{"compound": "Na", "space_group": "Im-3m", "experiment": "band gap = 0 eV (bcc, a metal, no gap)", "method": "LDA+SOC", "calculated energy band gap [eV]": 0.0}
{"compound": "SnGeO₄", "space_group": "F4̄3m, no. 216", "method": "PBE0", "calculated energy band gap [eV]": 4.1}
{"compound": "CdZnSSe", "space_group": "P3m1, no. 156", "system": "+2.4% uniaxial strain along [0001]", "experiment": "Cd0.5Zn0.5S0.5Se0.5 (wurtzite, P63mc): band gap = 2.45 eV (film, 300 K, optical transmission)", "method": "LAK", "calculated energy band gap [eV]": 1.4}
{"compound": "Ga₂AlInO₆", "space_group": "R3, no. 146", "method": "HSE06@PBE", "calculated energy band gap [eV]": 4.0}
{"compound": "MoO₂", "space_group": "Fm3̄m, no. 225", "method": "HSE", "calculated energy band gap [eV]": 2.6}
{"compound": "Cu3VSeS3", "space_group": "R3m", "system": "+2.25% biaxial strain in the (0001) plane", "method": "PBE0", "calculated energy band gap [eV]": 2.8}
{"compound": "BaSnTe2", "space_group": "R-3m", "method": "GW (G0W0 from PBEsol)", "calculated energy band gap [eV]": 1.8}
{"compound": "zinc-blende ZnS", "experiment": "band gap = 3.7 eV (sphalerite, 0 K)", "method": "HSE06@PBE", "calculated energy band gap [eV]": 3.3}
{"compound": "rock-salt MgS", "method": "HSE06@PBE", "calculated energy band gap [eV]": 3.8}
{"compound": "CaSrTi2O6", "space_group": "P4/mmm", "method": "GGA-PBE", "calculated energy band gap [eV]": 1.9}
{"compound": "WRuGeSi3", "space_group": "P4mm", "method": "LDA+SOC", "calculated energy band gap [eV]": 0.0}
{"compound": "Ba₂ZnTeO₆", "space_group": "Fm3̄m, no. 225", "experiment": "Ba2ZnTeO6 (12-layer polytype, R-3m): band gap = 3.52 eV (powder, UV-visible absorption)", "method": "rSCAN", "calculated energy band gap [eV]": 1.4}
{"compound": "BaMnCoAs₂", "space_group": "I4̄m2, no. 119", "method": "GGA-PBE", "remark": "doubtful", "calculated energy band gap [eV]": 0.0}
{"compound": "MnBi", "space_group": "P6₃/mmc, no. 194", "experiment": "band gap = 0 eV (low-temperature phase, NiAs type, metallic, no gap)", "method": "LAK", "calculated energy band gap [eV]": 0.0}
{"compound": "CdHgBr₄", "system": "two-dimensional structure, +3.2% uniaxial strain in its plane, at right angles to a shortest lattice vector", "method": "HSE06@PBE", "calculated energy band gap [eV]": 3.2}
{"compound": "LiAgCuSe2", "space_group": "C2/m", "method": "LAK", "calculated energy band gap [eV]": 0.0}